r2SCANh predicts that MoScN3 [Pmc21, No. 26] has a volume of 11.8 Å³/atom. SevenNet-0 (machine-learned potential) predicts that SrClBr [R-3m, No. 166] has a volume of 32.1 Å³/atom. DFT-HSE06 gives CuGe2Bi3 [Imm2] a volume of 30.9 Å³/atom. DFT-HSE06 gives ordered ZnGa0.5Al0.5 [C2/m, No. 12] (at 4 GPa) a volume of 15.4 Å³/atom. DFT-r2SCAN gives LiCdInSe3 [Cm] (-1.2% biaxial strain in the (001) plane) a volume of 26.8 Å³/atom. r2SCANh predicts that AlGa2B2Sb5 [R3m, No. 160] has a volume of 24.4 Å³/atom. MS0 predicts that MgLaNi2As2 [P-3m1] has a volume of 17.0 Å³/atom. DFT-HSE06 predicts that AuCuSc10 [I4/mmm, No. 139] has a volume of 23.2 Å³/atom. DFT-r2SCAN gives ordered Ba0.75Sr0.25 [P4/mmm, No. 123] a volume of 62.7 Å³/atom. BEEF-vdW predicts that CrNi3S4 [P-43m] has a volume of 18.1 Å³/atom. DFT-PBEsol predicts that BaAsF [Cmcm, No. 63] (+1% biaxial strain in the (001) plane) has a volume of 23.5 Å³/atom. PET-OMAD-S (machine-learned potential) gives Ti6As [P-31m] a volume of 17.9 Å³/atom. BLYP+D3 predicts that ordered Mg0.5Cd0.25Zn0.25O [Cm, No. 8] has a volume of 13.6 Å³/atom. PET-OMat-S (machine-learned potential) gives 8H-SiC a volume of 10.5 Å³/atom. In experiments on it, the volume is 10.34 Å³/atom (8-layer polytype, diffraction). MACE-MPA-0 (machine-learned potential) predicts that Ag2Ni3Co [P2/m, No. 10] has a volume of 13.4 Å³/atom. DFT-r2SCAN predicts that W2TiSb [P42/mmc, No. 131] has a volume of 16.7 Å³/atom. MACE-MPA-0 (machine-learned potential) predicts that Au2AgPd3O6 [P2/m, No. 10] has a volume of 14.0 Å³/atom. r2SCAN+SOC predicts that TaSc2C2 [C2/c, No. 15] has a volume of 14.5 Å³/atom. SCAN+rVV10 predicts that MgTe [Pmmn, No. 59] has a volume of 35.3 Å³/atom. Experiment gives MgTe (P63mc) a volume of 33.00 Å³/atom (diffraction). SCAN+rVV10 predicts that MgLiKTe2 [I-4m2, No. 119] has a volume of 30.4 Å³/atom. DFT-PBEsol gives Ba2AuCu [P4/mmm] a volume of 29.2 Å³/atom. DFT-PBEsol predicts that 2H-AlAuO2 has a volume of 11.1 Å³/atom. DFT (LDA) predicts that MgHgBeS3 [Imm2] (-4.5% biaxial strain in the (001) plane) has a volume of 19.0 Å³/atom. rVV10 gives ordered ZrTiGe0.5Si0.5 [P4mm, No. 99] a volume of 18.2 Å³/atom.